Simulation summary

With r2SCAN+U, we obtain for cubic perovskite caesium manganese fluoride a volume of 16.3 Å³ per atom.

With r²SCAN, we obtain for trigonal Y2ZrN3 in P-3m1 a volume of 13.6 Å³ per atom.

With r2SCAN+rVV10, we obtain for orthorhombic HfHCl3 in Ima2 a volume of 32.1 Å³ per atom.

With r²SCAN, we obtain for triclinic SrZnOsO5 in P-1 a volume of 13.1 Å³ per atom.

With r²SCAN, we obtain for tetragonal SrAu2F8 in I422 a volume of 16.5 Å³ per atom.

With r²SCAN, we obtain for orthorhombic TaRhP in Pnma a volume of 14.1 Å³ per atom.

With r²SCAN, we obtain for LiNdTiO4 in P4/nmm a volume of 12.0 Å³ per atom.

With r2SCAN+U, we obtain for Ba2La2MnW2O12 in R-3m a volume of 13.6 Å³ per atom.

In experiments on Ba3Zn5In2O11 (F-43m), the volume is 14.19 Å³/atom (diffraction). Calculations on cubic Ba3Zn5In2O11 in F-43m with r²SCAN yield a volume of 14.2 Å³ per atom.

Calculations on orthorhombic Ga2GeO5 in Cmcm with r²SCAN yield a volume of 10.7 Å³ per atom.

With r²SCAN, we obtain for La3AgGeS7 in P63 a volume of 23.4 Å³ per atom.

Calculations on laurionite-type barium chloride hydroxide with r²SCAN yield a volume of 18.2 Å³ per atom.

Calculations on orthorhombic MgMo2O5 in Cmcm with r2SCAN+U yield a volume of 12.6 Å³ per atom.

When Sr2CoO3Cl (P4/nmm) is measured, the volume is 15.22 Å³/atom (diffraction). With r2SCAN+U, we obtain for monoclinic Sr2CoO3Cl in P2_1/m a volume of 15.7 Å³ per atom.

Experimentally, Sr3Si2As4 (C2/c) has a volume of 26.78 Å³/atom (diffraction). With r2SCAN+rVV10, we obtain for monoclinic Sr3Si2As4 in C2/c a volume of 26.7 Å³ per atom.

Calculations on trigonal Ba4Ir2O9 in P-3m1 with r²SCAN yield a volume of 15.9 Å³ per atom.

With r²SCAN, we obtain for cubic BaSrZnWO6 in F-43m a volume of 13.0 Å³ per atom.

Experiment gives Co3Cr4(PO4)6 (P-1) a volume of 10.71 Å³/atom (diffraction). Calculations on triclinic Co3Cr4(PO4)6 in P-1 with r2SCAN+U yield a volume of 10.8 Å³ per atom.

With r²SCAN, we obtain for Ti4SiN2 in Cmcm a volume of 12.1 Å³ per atom.

Calculations on Mg2SeS in P-4m2 with r²SCAN yield a volume of 24.4 Å³ per atom.

With r2SCAN+rVV10, we obtain for monoclinic Ge2SiAs3 in C2/m a volume of 23.4 Å³ per atom.

With r2SCAN+rVV10, we obtain for CuPdF4 in P21/c a volume of 12.7 Å³ per atom.

Calculations on SrMn4O8 in C2/m with r2SCAN+U yield a volume of 13.9 Å³ per atom.

As measured, Ba2BiSbO6 (C2/m) has a volume of 15.54 Å³/atom (diffraction). Calculations on monoclinic Ba2BiSbO6 with r²SCAN yield a volume of 15.7 Å³ per atom.